| compound | symmetry | case | theory | remark | volume [A^3/atom] | observed |
|---|---|---|---|---|---|---|
| Mg3ZnSe4 | Amm2, orthorhombic | -2% equibiaxial strain in (010) | CHGNet 0.3.0 (machine-learned potential) | - | 27.0 | - |
| Ca4SnAs | P4/mmm, tetragonal | - | PET-OMat-S (machine-learned potential) | - | 32.4 | - |
| SrHfPtAs2 | I-4m2, tetragonal | - | r2SCAN+rVV10 | - | 22.4 | - |
| Rb5Li3O4 | P-43m, cubic | - | r²SCAN | - | 20.8 | - |
| ZnGeP2 | P-4m2, tetragonal | +3% equibiaxial strain in (001) | LDA | - | 19.9 | unstrained ZnGeP2 (I-42d): volume 20.05 Å³/atom (diffraction) |
| Al2Sc2Zr | I4/mmm, tetragonal | - | TM | - | 20.2 | - |
| InGa2N2As | Imm2 | -1.5% biaxial strain in the (001) plane | MS-PBEl | - | 16.1 | - |
| Pd2Cu2Sn | I4mm, tetragonal | - | HISS | - | 15.0 | - |
| Ba4SiGeO8 | Pmn21, orthorhombic | at p = 4 GPa | PET-OMat-S (machine-learned potential) | - | 16.2 | - |
| Ca2La4CoNi3 | Cm, monoclinic | +1% equibiaxial strain in (001) | r²SCAN | - | 26.8 | - |
| Rb2LiSbCl6 | Fm-3m, cubic | - | r²SCAN | - | 27.8 | - |
| LaLiAuAg | R3m, rhombohedral | - | HSE03 | - | 22.8 | - |
| LiCuS | P63/mmc, hexagonal | - | SCAN | - | 14.7 | - |
| In3Bi2 | C2/m, monoclinic | - | SG4 | doubtful: it relaxed to a cell whose proportions differ from the given one's by over 8% | 31.0 | - |
| ZnAu3 | Pm-3m, cubic | - | rMS-RPBEl | - | 16.4 | ZnAu3 (Cmce): volume 16.26 Å³/atom (diffraction) |
| Y2Sc4In2PN | I4/mmm, tetragonal | - | HSE06 | - | 21.9 | - |
| HgMg4Se4Te | Imm2, orthorhombic | - | PBEsol | - | 28.0 | - |
| ZnHgSn2O6 | R3, rhombohedral | - | r²SCAN | - | 12.0 | - |
| MgCaPt2Al2 | P-3m1, trigonal | - | MACE-MPA-0 (machine-learned potential) | - | 19.4 | - |
| TiRuCu2 | P4/mmm | - | MACE-MPA-0 (machine-learned potential) | - | 13.4 | - |
| RbLiMgSe2 | I-4m2 | - | PBEsol | - | 25.6 | - |
| Pt5Au | Cmmm, orthorhombic | - | r²SCAN | - | 15.6 | - |
| LuSc3S4F4 | I4mm, tetragonal | - | r²SCAN | - | 14.2 | - |
| LaPtAl4Ge2 | R-3m | - | SevenNet-l3i5 (machine-learned potential) | - | 20.8 | - |